Simulation summary

r²SCAN run on Pd2Ca2Si (Immm) finished: phonon-limited resistivity at 300 K = 19.8 μΩ cm
PBEsol run on Au4CuMg2 (I4/mmm) finished: phonon-limited resistivity at 300 K = 6.7 μΩ cm
r²SCAN run on Pt5MgP (P4/mmm) finished: phonon-limited resistivity at 300 K = 14.9 μΩ cm
PBEsol run on titanium monoaluminide (Pmma) finished: phonon-limited resistivity at 300 K = 30.9 μΩ cm; vs expt.: TiAl (P4/mmm): resistivity 31 μΩ cm (295 K)